Simulation summary

RhPb [P6$_{3}$/mmc, no. 194], on the lattice of RhSn | PET-OMat-S (machine-learned potential) (remark: without LO-TO splitting) | highest phonon wavenumber at q = 0 (without LO–TO splitting) 200 cm⁻¹
GeBiInS$_{4}$, atomically thin sheet | HSEsol (remark: doubtful) | ionization potential 6.49 eV
La2RuCuSb4 [P-4m2], +1% biaxial strain in the (100) plane, other dimensions held | DFT-PBEsol | magnetic moment per atom 0.00 μB/atom
SrCaPCl [P4/mmm] | DFT-PBEsol | bulk modulus B 44 GPa
Li2ZrMoO4 [P-6m2], +3% biaxial strain in the (0001) plane | DFT-PBEsol (remark: doubtful) | perpendicular strain ε$_{⊥}$ along the (0001) normal -1.421 %
Al (aluminum) [Im$\bar{3}$m, no. 229], at 2 GPa | EAM (force field) | V/N 17.6 A^3/atom [measured: Al (Fm-3m) at ambient pressure: volume 16.60 Å³/atom (diffraction)]
ZnGeAs2 [P-4m2] | DFT (r2SCAN) | calculated density 5.297 g/cm3 | average nearest-neighbor distance 2.436 Å | unit cell dimension a 3.985 Å | cell parameter along the c axis 5.682 Å | closest interatomic contact involving zinc 2.425 Å [measured: ZnGeAs2 (I-42d): density 5.26 g/cm³ (298 K, pycnometry)]
Si4Ge3Sn [Pm], -2% biaxial strain in the (001) plane | DFT-PBEsol | elastic strain energy 9.782 meV atom⁻¹ | average in-plane stress (σ$_{xx}$ + σ$_{yy}$)/2 (tensile > 0) -3.461 GPa
MnPS3 [C2/m] | DFT (LDA) (remark: doubtful: it includes the strain energy of another functional's geometry) | formation energy -0.36 eV/atom
K$_{5}$AgS$_{3}$ [P$\bar{6}$2m, no. 189], -3% biaxial strain in the (0001) plane | DFT-PBEsol | theoretical E$_{g}$^dir 1.282 eV
CsSbSe2 [P2/c] | DFT-PBE | electron effective mass 0.59 m_0
ScNbSe$_{4}$ [P$\bar{6}$m2, no. 187], +2.4% biaxial strain in the (0001) plane | PBE+D3(BJ) | V/N 22.5 A^3/atom
Bi$_{2}$AuCuS$_{4}$ [Pm, no. 6], +0.75% biaxial strain in the (001) plane | DFT (LDA) (remark: doubtful: the gap is so narrow that the bands may be crossed or inverted) | theoretical E$_{g}$^dir 0.184 eV
zinc-blende GaP [F-43m] | RPBE+D3 | Hill-averaged shear modulus G$_{H}$ 49.16 GPa | VRH Young's modulus 122.8 GPa | elastic tensor component C$_{11}$ 126.0 GPa | elastic tensor component C$_{12}$ 59.17 GPa | elastic tensor component C$_{44}$ 63.66 GPa [measured: shear modulus 55.3 GPa (isotropic average of measured elastic constants), Young's modulus 142.9 GPa (zincblende, isotropic polycrystal average), C11 141 GPa, C12 62 GPa (zincblende, 300 K), C44 70.33 GPa (single crystal, 300 K)]
Ga4Al3As7 [Cm] | MACE-MPA-0 (machine-learned potential) | formation energy -0.41 eV/atom
Ge3SiO8 [Cmmm], +1.5% biaxial strain in the (001) plane, other dimensions held | DFT (r2SCAN) | theoretical E$_{g}$^dir 2.782 eV
Fe$_{3}$CoAu$_{2}$ [P3m1, no. 156] | DFT-PBE | magnetic moment per atom 1.62 μB/atom
ScAgS2 [R3m], +3% shear strain between [0001] and [11-20] | DFT-PBEsol | elastic strain energy 0.764 meV atom⁻¹ | stress in shear 0.444 GPa
ordered PbS$_{0.6}$Se$_{0.4}$ [R$\bar{3}$m, no. 166] | rSCAN (remark: doubtful: it includes the strain energy of another functional's geometry) | formation energy -0.66 eV/atom
ScInO$_{3}$ [R3c, no. 161], -1.2% biaxial strain in the (0001) plane | DFT-PBEsol | elastic strain energy 3.722 meV atom⁻¹ | average in-plane stress (σ$_{xx}$ + σ$_{yy}$)/2 (tensile > 0) -3.996 GPa
NaAgBr$_{2}$ [P4/mmm, no. 123] | BLYP | V/N 27.9 A^3/atom
TaMnMoP$_{3}$ [R3, no. 146], on the lattice of TaWMoP3 | DFT-PBE | average nearest-neighbor distance 2.461 Å | Mn-site bond length averaged over the 6 nearest neighbours 2.462 Å
Tl$_{2}$Te$_{5}$ [I4/m, no. 87] | PET-MAD-S 1.6 (machine-learned potential) (remark: without LO-TO splitting) | highest phonon wavenumber at q = 0 (without LO–TO splitting) 157 cm⁻¹
ThGeSe [I4/mmm, no. 139] | PET-MAD-S 1.6 (machine-learned potential) | bulk modulus B 90 GPa